First-principles data

* ThNi3B [Imma], (011) surface, no spin: r²SCAN+rVV10 surface energy 2.02 J/m2
* hexagonal V2GaC [P6_3/mmc, no. 194]: r2SCAN meta-GGA shear modulus 133 GPa, Young's modulus 322 GPa
* Sc6AsS3 [P21/m]: r2SCAN meta-GGA energy of formation -1.57 eV/atom
* Gd3RuO7 [Cmc21]: r2SCAN meta-GGA volume 13.2 Å³/atom; vs experimental value: Gd3RuO7 (Cmcm): volume = 13.11 Å³/atom (diffraction)
* orthorhombic MnPd2 [Pnma, no. 62]: r2SCAN meta-GGA volume 14.8 Å³/atom
* HfZr5C5 [Cm], rich: C: r2SCAN meta-GGA surface energy of the lowest termination of the easiest face at the C-rich limit 2.44 J/m²
* Ca3Pd2Ga9 [Immm], (010) surface: r²SCAN+rVV10 surface energy 1.18 J/m2
* rhombohedral CdIn4P4S [R3m, no. 160]: r2SCAN meta-GGA energy of formation -0.46 eV/atom
* orthorhombic Gd2Co2AlC (011) [Immm, no. 71]: r2SCAN meta-GGA (remark: on (011), next to Co and Gd) energy of N2's fragments side by side in r2SCAN -2.92 eV
* Nb3Ru5B2 [P4/mbm]: r2SCAN meta-GGA energy of formation -0.52 eV/atom
* tetragonal La2InO2 [I4/mmm, no. 139]: DFT (PBEsol) shear modulus 29 GPa, Young's modulus 74 GPa
* rhombohedral V5Al2C3 [R-3m, no. 166], interstitial N atom: r2SCAN meta-GGA binding energy of one added N atom 0.80 eV, volume that one added N atom takes up 5.3 Å³, change of the cell's net moment with one N atom added 0.00 μB
* monoclinic Sc3Bi2Te [C2/m, no. 12]: r²SCAN+rVV10 net moment 0.00 μB/atom
* chalcopyrite lithium indium telluride, non-spin-polarized: r²SCAN+rVV10 energy of formation -0.75 eV/atom
* triclinic Ni6Pt5 [P1, no. 1], non-spin-polarized: r2SCAN meta-GGA energy of formation -0.01 eV/atom
* epsilon-tantalum nitride [P-62m, no. 189]: DFT (PBEsol) volume 11.2 Å³/atom; vs experimental value: volume = 11.34 Å³/atom (diffraction)
* TiPtZn2 [Fm-3m]: DFT-LDA energy of formation -0.52 eV/atom
* trigonal Zr3TaFe8 [P3m1, no. 156]: r2SCAN meta-GGA bulk modulus 144 GPa
* zinc-blende silicon carbide: G0W0 with the Wannier-Mott model (from r²SCAN) (remark: estimated for the indirect exciton, with the direct one at 5.95 eV, and with the binding by the Wannier-Mott model) calculated optical gap by G0W0 and the Bethe-Salpeter equation 2.50 eV; vs experimental value: band gap = 2.3 eV (β, sphalerite, 298 K)
* cubic ordered In0.875Al0.125As [F-43m, no. 216], Al-site Hg: a hydrogen-like model (on r²SCAN+rVV10's band mass) (remark: a hydrogen-like estimate) defect's acceptor level, above the valence-band top 0.04 eV, defect's deepest level, from the nearer band edge 0.04 eV
* orthorhombic Mg2SnSe4 [Pnma, no. 62]: r²SCANh volume 25.2 Å³/atom
* orthorhombic Dy3SnSe2 [Immm, no. 71]: r²SCAN+rVV10 (remark: 4f moments left out) net moment 0.00 μB/atom
* orthorhombic Bi2Fe2Al2O9 [Pbam, no. 55]: r2SCAN meta-GGA largest atomic moment 3.87 μB, magnetisation 0.00 T, lead of parallel spins over the best other order -36 meV per magnetic atom
* trigonal Ir3Si2 [P-3m1, no. 164]: r2SCAN meta-GGA energy of formation -0.69 eV/atom